Simulation summary

When Ni₂PtAg₃Bi₆ intermetallic (R3̄) is calculated with PET-OMAD-S (machine-learned potential) (remark: without LO-TO splitting), the maximum zone-center phonon frequency (no LO-TO splitting) is 170 cm^-1.
We ran PET-OMAD-S (machine-learned potential) on Ga₂AlSb₃ (gallium aluminum antimonide) (Pmm2) and found that its lattice thermal conductivity (κxx + κyy + κzz)/3 at 300 K is 26.01 W/mK and its Tr(κL)/3 at 300 K with zero isotopic mass variance is 26.52 W/mK.
We ran optB86b-vdW on Ta2V2AlSn (C2/m) (remark: doubtful: it includes the strain energy of another functional's geometry) and found that its mixing energy relative to TaVSn and TaVAl in the Imma structure is -13.55 meV per atom.
We ran PET-MAD-S 1.6+D3(BJ) (machine-learned potential) on 1T-hafnium diselenide (P3̄m1) (-1.5% strain applied along the [112̄0] axis) and found that its V/N is 24.9 Å³/atom.
When NbCu2 (Immm) is calculated with PET-MAD-S 1.6 (machine-learned potential) (remark: doubtful: it relaxed to a cell whose proportions differ from the given one's by over 8%), the polycrystalline shear modulus in the Voigt-Reuss-Hill approximation is 55.80 GPa, the VRH-averaged elastic modulus E is 149.1 GPa, the Voigt-Reuss-Hill Poisson ratio ν_VRH is 0.336, the longitudinal sound velocity vl (polycrystalline) is 5.046 km s⁻¹, the polycrystalline shear wave velocity is 2.508 km s⁻¹ and the Debye temperature from elastic constants is 349.9 K.
We ran r2SCAN+rVV10 on L12 FePt3 (Pm-3m) (+0.8% biaxial strain in the (001) plane) (remark: not the ground state) and found that its net magnetization is 1.18 Bohr magnetons per atom. In the lab, unstrained FePt3 (disordered, Fm-3m) shows a saturation moment per atom of 1 μB (disordered by plastic deformation, 24.9 at.% Fe).
When BaCdSe₂ (barium cadmium selenide) (P6₃/mmc) is calculated with HSE12+SOC, the calculated band gap is 2.20 eV.
When CsNaZrF₆ (cesium sodium zirconium fluoride) (P312) is calculated with HSE06 hybrid DFT, the calculated minimum direct band gap is 9.039 eV.
When Ca₆Si₂SO (C2/m) is calculated with HSE06 hybrid DFT, the mean O–neighbor distance (6 nearest neighbors) is 2.415 Å and the mean S–neighbor distance (6 nearest neighbors) is 2.677 Å.
When YAsTe (P4/nmm) (at 1.5 gigapascals) is calculated with r2SCAN meta-GGA, the density of states within about 0.2 eV of the Fermi energy is 0.331 states/eV per atom.
We ran DFT (PBEsol) on Co2TaAl3 (Cmmm) and found that its E_form is -0.27 eV atom⁻¹.
When chalcopyrite CuInS2 (I-42d) is calculated with r2SCAN meta-GGA, the lattice parameter a is 5.521 Å, the unit-cell parameter c is 11.13 Å, the volumetric mass density is 4.746 g cm⁻³ and the average nearest-neighbor distance is 2.356 Å. Experiment gives it a = 5.523, c = 11.125 Å (single crystal, powder X-ray diffraction) and a density of 4.75 g/cm³ (chalcopyrite).
We ran DFT-LDA on Heusler MnCo₂Sn (strained +1.12% in shear between [110] and [001]) and found that its density of states within about 0.2 eV of the Fermi energy is 0.344 states/eV per atom, its average Fermi velocity is 5.026 10⁵ m/s, its spin polarisation of the electronic states near the Fermi level is 67.65 %, its largest on-site spin moment is 2.994 Bohr magnetons, its total energy per atom referenced to zero strain is 0.593 meV per atom and its tangential stress is 1.356 GPa. As measured, unstrained MnCo2Sn (L2_1, Fm-3m) has an ordered moment of 4 μB (for Mn).
We ran DFT (PBEsol) on B20 RhSi (P213) and found that its bulk modulus B is 248 GPa.
When ZrNiCuAl intermetallic (F4̄3m) is calculated with DFT (PBEsol) (remark: without LO-TO splitting), the maximum zone-center phonon frequency (no LO-TO splitting) is 278 cm^-1.
When Na₂YBiO₄ (sodium yttrium bismuth oxide) (P2/m) (at 5 gigapascals) is calculated with r2SCAN meta-GGA, the lowest ω_opt(Γ) (< 0 if imaginary) is 66.02 cm^-1, the direction-averaged optical dielectric constant is 4.222 and the directionally averaged long-wavelength refractive index is 2.055.
When Ge₅Si (I4̄m2) is calculated with SOGGA, the calculated band gap is 0.35 eV.
When CoAlSi (cobalt aluminum silicide) (P2₁/m) (at 9 gigapascals) is calculated with MACE-MPA-0 (machine-learned potential), the lowest ω_opt(Γ) (< 0 if imaginary) is 177.2 cm^-1.
We ran HSE06@PBE on Ba₂ZnMoO₆ (barium zinc molybdenum oxide) (Fm3̄m) and found that its calculated band gap is 4.14 eV.
When Mg₃ZnSi₂O₈ (Cm) (+3% strain applied along the [001] axis) is calculated with HSE06 hybrid DFT, the calculated band gap is 5.44 eV.
We ran GFN1-xTB (tight binding) on InAl₂P₂As (I4̄m2) and found that its polycrystalline shear modulus in the Voigt-Reuss-Hill approximation is 27.59 GPa, its VRH-averaged elastic modulus E is 73.01 GPa, its elastic modulus C11 is 111.9 GPa, its elastic modulus C12 is 42.00 GPa, its elastic modulus C13 is 57.87 GPa and its elastic modulus C33 is 82.19 GPa.
We ran r2SCAN meta-GGA on Al₃P₂Sb (I4̄m2) ((001) plane strained biaxially by -1%) and found that its V/N is 23.0 Å³/atom.
We ran HSE06 hybrid DFT on ZrVNbN₃ (zirconium vanadium niobium nitride) (P3m1) and found that its V/N is 10.2 Å³/atom.
We ran DFT (PBEsol) on Zr₄In₂BN (P3̄m1) and found that its bulk modulus B is 121 GPa.
When AgGa2S3I (Cm) is calculated with r2SCAN meta-GGA, the E_form is -0.70 eV atom⁻¹.
When Ru₃IrNi₂ intermetallic (P3m1) is calculated with r2SCAN meta-GGA (remark: doubtful: the cells may be in different spin or electronic states, so their differences needn't come from the stated change), the density of states within about 0.2 eV of the Fermi energy is 1.176 states/eV per atom.
We ran DFT (PBEsol) on TaVC (tantalum vanadium carbide) (Cm) and found that its E_form is -0.53 eV atom⁻¹.
We ran DFT-LDA on MgTl₂O₂ (magnesium thallium oxide) (R3̄m) and found that its lowest ω_opt(Γ) (< 0 if imaginary) is 39.03 cm^-1.
When In2NSb (R3m) is calculated with r2SCAN meta-GGA, the V/N is 24.1 Å³/atom.
When MgHgCd2Te4 (Cm) is calculated with PET-OMat-S (machine-learned potential), the Debye temperature from elastic constants is 153.8 K.
When In₂AlP₂As (P3m1) ((0001) plane strained biaxially by -4.5%) is calculated with DFT (PBEsol), the total energy per atom referenced to zero strain is 48.33 meV per atom and the ⟨σ∥⟩ (tension positive) is -7.351 GPa.
When SrCaAgBi intermetallic (F4̄3m) is calculated with DFT (PBEsol), the V/N is 28.9 Å³/atom.